{"formula": "Al2Mo", "sg": "Fm-3m, No. 225", "xc": "SevenNet-l3i5 (machine-learned potential)", "formation energy from the elements [eV atom⁻¹]": 0.55}
{"formula": "Mn3VCu4O8", "sg": "C2/m, No. 12", "xc": "PBE+U", "highest spin moment of any atom [μ_B]": 4.510}
{"formula": "Ni", "sg": "I4/mmm, No. 139", "xc": "DFT (LDA)", "density [g/cc]": 9.624, "avg. NN distance rNN [Å]": 2.370, "unit-cell parameter a [Å]": 2.855, "unit cell dimension c [Å]": 2.485, "⟨dNN⟩ (Ni site, 10-fold coordination) [Å]": 2.393, "expt.": "Ni (cubic close-packed, Fm-3m): density 8.902 g/cm³ (298 K)"}
{"formula": "bcc Fe", "sg": "Im-3m, No. 229", "xc": "LAK", "density of states within about 0.2 eV of the Fermi energy [states/eV per atom]": 0.737, "Fermi-surface average of vF [10⁵ m/s]": 4.912, "near-EF spin polarization [%]": -69.02, "Voigt–Reuss–Hill shear modulus [GPa]": 66.96, "Young's modulus (Voigt–Reuss–Hill average) [GPa]": 175.7, "single-crystal elastic constant C11 [GPa]": 200.2, "expt.": "shear modulus 84 GPa (α, bcc), Young's modulus 210 GPa (welded), C11 237 GPa (α, bcc, single crystal, 298 K)"}
{"formula": "WMoO6", "case": "sheet", "xc": "DFT (PBE)", "formation energy from the elements [eV atom⁻¹]": -2.01}
{"formula": "AlScLa2O6", "sg": "R-3, No. 148", "case": "+0.5% [1-100] uniaxial strain", "xc": "DFT (PBEsol)", "unit-cell parameter a [Å]": 5.574, "unit cell dimension c [Å]": 13.34, "density [g/cc]": 6.206, "avg. NN distance rNN [Å]": 2.025, "shortest La–neighbor distance in the first coordination shell [Å]": 2.399, "maximum distance from La to its first-shell neighbors [Å]": 2.401}
{"formula": "ZnMgBr4", "sg": "Cmmm, No. 65", "xc": "DFT (PBE)", "hole conductivity effective mass (directional harmonic mean) [m_e]": 1.357}
{"formula": "WTl2Cl6", "sg": "Fm-3m, No. 225", "xc": "DFT (PBE)", "volume [A^3/atom]": 28.4}
{"formula": "CoMn2AuO4", "sg": "Pmmm, No. 47", "xc": "LDA (VWN)", "magnetization M [μB per atom]": 1.14}
{"formula": "VSTe", "sg": "P-3m1, No. 164", "case": "lattice parameters set to MoSTe values", "xc": "r2SCAN+rVV10", "magnetization M [μB per atom]": 0.30}
{"formula": "TaLuO4", "sg": "P2/c, No. 13", "case": "lattice parameters set to GdTaO4 values", "xc": "DFT (PBEsol)", "avg. NN distance rNN [Å]": 1.993, "⟨dNN⟩ (Lu site, 8-fold coordination) [Å]": 2.395}
{"formula": "GaAl3O6", "sg": "Cm", "case": "-1.5% biaxial strain in the (001) plane", "xc": "DFT (PBEsol)", "E_strained − E_unstrained [meV atom⁻¹]": 5.280, "half-trace of the in-plane stress tensor (compression negative) [GPa]": -5.476}
{"formula": "Au3In2", "sg": "P-3m1", "case": "+2.4% biaxial strain in the (0001) plane", "xc": "DFT (PBE)", "volume [A^3/atom]": 22.7}
{"formula": "In5P2As3", "sg": "Imm2, No. 44", "xc": "PET-MAD-S 1.6 (machine-learned potential)", "Debye temperature from elastic wave velocities [K]": 247.6}
{"formula": "AlIn2BN4", "sg": "Cm, No. 8", "case": "lattice parameters set to Ga2AlBN4 values", "xc": "DFT (r2SCAN)", "conduction-band effective mass [m_e]": 0.33}
{"formula": "W2SeTe3", "sg": "P3m1", "xc": "DFT (LDA)", "volume [A^3/atom]": 23.0}
{"formula": "MgGePAs", "sg": "R3m, No. 160", "xc": "DFT (PBE)", "density of states within about 0.2 eV of the Fermi energy [states/eV per atom]": 0.342}
{"formula": "Bi2SnTe4", "case": "2D form", "xc": "DFT (PBE)", "ionization energy [eV]": 5.14}
{"formula": "Pd7Pt7Li2", "sg": "Cm, No. 8", "case": "-1.6% (010) biaxial strain", "xc": "DFT (PBE)", "maximum distance from Li to its first-shell neighbors [Å]": 2.806, "perpendicular strain ε⊥ along the (010) normal [%]": 1.594}
{"formula": "NbLiS3", "sg": "R-3, No. 148", "case": "+1.5% [1-100] uniaxial strain", "xc": "DFT (PBEsol)", "E_strained − E_unstrained [meV atom⁻¹]": 0.866, "uniaxial normal stress (compression negative) [GPa]": 1.062}
{"formula": "Ti2TaN3", "sg": "Cm, No. 8", "xc": "DFT (r2SCAN)", "⟨dNN⟩ (Ti site, 6-fold coordination) [Å]": 2.173}
{"formula": "BiAsO4", "sg": "I41/a", "case": "-1% biaxial strain in the (001) plane", "xc": "PET-MAD-S 1.6+D3(BJ) (machine-learned potential)", "E_strained − E_unstrained [meV atom⁻¹]": 2.210, "half-trace of the in-plane stress tensor (compression negative) [GPa]": -2.883}
{"formula": "BaCaGa4", "sg": "Pmmm", "xc": "rSCAN", "density of states within about 0.2 eV of the Fermi energy [states/eV per atom]": 0.430}
{"formula": "TiNbCo4", "sg": "Pmma", "case": "+2.4% biaxial strain in the (010) plane", "xc": "r2SCAN+rVV10", "remark": "doubtful", "magnetization M [μB per atom]": 0.85}
{"formula": "Zn2SiGeN4", "sg": "Pc, No. 7", "case": "biaxially strained by +2% in the (001) plane, cell otherwise fixed", "xc": "DFT (PBEsol)", "avg. NN distance rNN [Å]": 1.850, "shortest Zn–neighbor distance in the first coordination shell [Å]": 2.036, "maximum distance from Zn to its first-shell neighbors [Å]": 2.079}
{"formula": "alpha-CdP2", "xc": "r2SCAN+D3(BJ)", "remark": "doubtful: it includes the strain energy of another functional's geometry", "formation energy from the elements [eV atom⁻¹]": -0.18}
{"formula": "hexagonal MoP", "case": "under an applied pressure of 10 GPa", "xc": "DFT (LDA)", "remark": "without LO-TO splitting", "top zone-centre optical mode [1/cm]": 449, "expt.": "MoP (P-6m2) at ambient pressure: highest zone-centre phonon 409 cm⁻¹ (single crystal, Raman at room temperature)"}
{"formula": "calcite-type FeBO3", "xc": "DFT (r2SCAN)", "remark": "not the ground state", "volume [A^3/atom]": 9.0, "expt.": "volume 8.95 Å³/atom (diffraction)"}
{"formula": "In2CTe", "sg": "R3m", "case": "-1% biaxial strain in the (0001) plane", "xc": "MACE-MPA-0 (machine-learned potential)", "volume [A^3/atom]": 24.8}
{"formula": "MoSSe", "sg": "P63mc, No. 186", "xc": "GFN1-xTB (tight binding)", "remark": "doubtful: it relaxed to a cell whose proportions differ from the given one's by over 8%", "volume [A^3/atom]": 18.9}
{"formula": "AlGaO3", "sg": "R3m, No. 160", "case": "-1.6% (11-20) biaxial strain", "xc": "WC", "hole conductivity effective mass (directional harmonic mean) [m_e]": 0.786}
{"formula": "wurtzite AlN", "case": "-2% [0001] uniaxial strain", "xc": "PBE+D2", "hole conductivity effective mass (directional harmonic mean) [m_e]": 0.665, "E_strained − E_unstrained [meV atom⁻¹]": 4.483, "uniaxial normal stress (compression negative) [GPa]": -6.595}